Simulation summary

Ca₆Sn₂O (P-3m1) by PBEsol -> C44 20.45 GPa, Poisson's ratio (Voigt–Reuss–Hill average) 0.218, longitudinal sound velocity v_l (polycrystalline) 4.709 km/s, polycrystalline transverse sound velocity 2.828 km/s, θ_D^el 316.0 K
Zr₂Sn (P4/nmm) by MACE-MPA-0 (machine-learned potential) -> C44 34.23 GPa, Poisson's ratio (Voigt–Reuss–Hill average) 0.367
FeIr3Rh12 (P4/mmm) by MACE-MPA-0 (machine-learned potential) -> C44 194.6 GPa, Poisson's ratio (Voigt–Reuss–Hill average) 0.276
CuInSe₂ (I-42m) by HSE06 -> C44 2.37 GPa, Poisson's ratio (Voigt–Reuss–Hill average) 0.340; vs expt.: CuInSe2 (I-42d): Poisson's ratio 0.35 (polycrystal, 295 K, from pulse-echo speeds of sound)
KTl₂TaSe₄ (I-42m) by MACE-MPA-0 (machine-learned potential) -> C44 2.54 GPa, Poisson's ratio (Voigt–Reuss–Hill average) 0.377
NbPd (P4/mmm) by PET-MAD-S 1.6 (machine-learned potential) -> C44 110.4 GPa, Poisson's ratio (Voigt–Reuss–Hill average) 0.310, longitudinal sound velocity v_l (polycrystalline) 5.378 km/s, polycrystalline transverse sound velocity 2.821 km/s, θ_D^el 371.9 K
Ni₂Cu₄Al (R3m) by PET-OMat-S (machine-learned potential) -> C44 52.39 GPa, Poisson's ratio (Voigt–Reuss–Hill average) 0.330, longitudinal sound velocity v_l (polycrystalline) 5.279 km/s, polycrystalline transverse sound velocity 2.656 km/s, θ_D^el 388.7 K
KNaPH (P3m1) by MACE-MPA-0 (machine-learned potential) -> C44 5.36 GPa, Poisson's ratio (Voigt–Reuss–Hill average) 0.302, longitudinal sound velocity v_l (polycrystalline) 4.350 km/s, polycrystalline transverse sound velocity 2.317 km/s, θ_D^el 271.3 K
SrIrBN (P4/nmm) by MACE-MPA-0 (machine-learned potential) -> C44 25.24 GPa, Poisson's ratio (Voigt–Reuss–Hill average) 0.321, longitudinal sound velocity v_l (polycrystalline) 4.372 km/s, polycrystalline transverse sound velocity 2.244 km/s, θ_D^el 307.6 K
CuHg₂GaS₄ (I-4) by SevenNet-0 (machine-learned potential) -> C44 26.12 GPa, Poisson's ratio (Voigt–Reuss–Hill average) 0.358
BaAg₂Ga₃ (P6/mmm) by PET-MAD-S 1.6 (machine-learned potential) -> C44 25.50 GPa, Poisson's ratio (Voigt–Reuss–Hill average) 0.306, longitudinal sound velocity v_l (polycrystalline) 3.589 km/s, polycrystalline transverse sound velocity 1.898 km/s, θ_D^el 227.1 K
GaAlSeS (P-3m1) by MACE-MPA-0+D3(BJ) (machine-learned potential) -> C44 12.24 GPa, Poisson's ratio (Voigt–Reuss–Hill average) 0.260